According to GGA-PBEsol, BaZr3O6 [#155] (P = 15 GPa) has a volume per atom of 13 Å³/atom.
According to r²SCAN, ordered Cd2P3I0.5Cl0.5 [#5] has a volume per atom of 24 Å³/atom.
Experiment gives CoPt (P4/mmm) a volume of 13.34 Å³/atom (diffraction). According to EAM (force field), L11 CoPt has a volume per atom of 13 Å³/atom.
According to GGA-PBEsol, ScBP2 [#38] (P = 4 GPa) has a volume per atom of 15 Å³/atom.